Calculated properties

Calculations on C6NH6Br3 (space group P2_1/m, #11) (-3% (001) biaxial strain) with rev-vdW-DF2 yield a cell volume per atom of 13.5 Å3/atom. Measurements on unstrained C6NH6Br3 (P21/m) find a volume of 14.00 Å³/atom (133 K, diffraction).

With rev-vdW-DF2, we obtain for ZnSnSCl2 (space group Cmcm, #63) (uniaxial strain ∥ [001]: -1.6%) a cell volume per atom of 22.4 Å3/atom.

Calculations on Ba6Re2N6O (space group R-3, #148) with PBEsol yield a cell volume per atom of 21.3 Å3/atom.

Calculations on ordered Hg0.75Zn0.25S0.25Te0.75 (space group R3m, #160) with SG4 yield a cell volume per atom of 30.5 Å3/atom.

Calculations on Ag15P4S16Cl3 (space group I-43d, #220) with PET-OMAD-S (machine-learned potential) yield a cell volume per atom of 20.9 Å3/atom. When it is measured, the volume is 21.49 Å³/atom (diffraction).

With PET-OMat-S (machine-learned potential), we obtain for ScCo2TaO6 (space group R3, #146) a cell volume per atom of 11.3 Å3/atom.

Calculations on Cd2MgWO6 (space group P2_1/c, #14) with r²SCAN yield a cell volume per atom of 11.5 Å3/atom.

With PET-OMAD-S (machine-learned potential), we obtain for In2Al3N4P (space group I-4m2, #119) a cell volume per atom of 13.7 Å3/atom.

With SevenNet-l3i5+D3(BJ) (machine-learned potential), we obtain for 3R-WS2 (uniaxial strain ∥ [1-100]: +1.5%) a cell volume per atom of 17.4 Å3/atom. Experimentally, unstrained WS2 (R3m) has a volume of 17.74 Å³/atom (diffraction).

With PBEsol, we obtain for NbWMo (space group C2/m, #12) a cell volume per atom of 16.1 Å3/atom.

Calculations on NpSn3 (space group Pm-3m, #221) (+3% (001) biaxial strain) with PBEsol yield a cell volume per atom of 24.5 Å3/atom. When unstrained NpSn3 (Pm-3m) is measured, the volume is 24.77 Å³/atom (diffraction).

Calculations on K3AsS4 (space group I-42m, #121) with PET-OMAD-S (machine-learned potential) yield a cell volume per atom of 34.6 Å3/atom.

With MACE-MPA-0 (machine-learned potential), we obtain for ordered Sn0.1Ge0.3Si0.6 (space group R3m, #160) a cell volume per atom of 22.6 Å3/atom.

With MACE-MPA-0 (machine-learned potential), we obtain for AlPb2TaO6 (space group Fm-3m, #225) a cell volume per atom of 12.5 Å3/atom.

With HSE06, we obtain for CaCoIn (space group Pnma, #62) (P = 1 GPa) a cell volume per atom of 20.3 Å3/atom.

With r2SCAN+D3(BJ), we obtain for C10H5Cl2NO2 (space group P-1, #2) (P = 2 GPa) a cell volume per atom of 10.1 Å3/atom. In experiments on C10H5Cl2NO2 (P-1) at ambient pressure, the volume is 11.82 Å³/atom (173 K, diffraction).

With SOGGA, we obtain for Mg3Pd4Ga2 (space group P-3m1) a cell volume per atom of 15.1 Å3/atom.

With r²SCAN, we obtain for orthorhombic CaVO3 (space group Pnma) a cell volume per atom of 10.6 Å3/atom.

Calculations on Mo4Mn5CrCo2 (space group C2/m) with PBEsol yield a cell volume per atom of 11.9 Å3/atom.

Calculations on AlW5 (space group C2/m, #12) with PBEsol yield a cell volume per atom of 15.5 Å3/atom.

With r²SCAN, we obtain for Li5RhO4 (space group C2/m, #12) a cell volume per atom of 9.9 Å3/atom.

With PET-MAD-S 1.6 (machine-learned potential), we obtain for NaCuCdS2 (space group P3m1, #156) (P = 6 GPa) a cell volume per atom of 18.0 Å3/atom.

With SevenNet-0 (machine-learned potential), we obtain for ordered Pb3Cd2Se2Te0.5S2.5 (space group Pm, #6) (uniaxial strain ∥ [100]: -4.5%) a cell volume per atom of 26.6 Å3/atom.

With PBEsol, we obtain for MgCu2TiS4 (space group I-4, #82) a cell volume per atom of 19.2 Å3/atom.

Calculations on C15 PuPt2 with HSE06 yield a cell volume per atom of 18.8 Å3/atom. Experiment gives it a volume of 18.53 Å³/atom (diffraction).

Calculations on YZrFe2CGe2 (space group Cm, #8) with PBEsol yield a cell volume per atom of 14.7 Å3/atom.

With PBEsol, we obtain for ordered NiMoSi1.5Ge0.5 (space group P4mm, #99) a cell volume per atom of 12.8 Å3/atom.

Calculations on Ti2CrCN2 (space group Fmm2, #42) (P = 4 GPa) with r²SCAN yield a cell volume per atom of 9.3 Å3/atom.

With SevenNet-l3i5 (machine-learned potential), we obtain for RbIF (space group I4/mmm) a cell volume per atom of 31.6 Å3/atom.

With r²SCAN, we obtain for La2AsN (space group P4/mmm) (+2.4% uniaxial strain along [110]) a cell volume per atom of 25.1 Å3/atom.

With EAM (force field), we obtain for Ta2Ni5Pd5 (space group Pmmm, #47) (uniaxial strain ∥ [010]: -2%) a cell volume per atom of 13.7 Å3/atom.

Calculations on HfAg3 (space group Pm-3m) with PBEsol yield a cell volume per atom of 18.1 Å3/atom.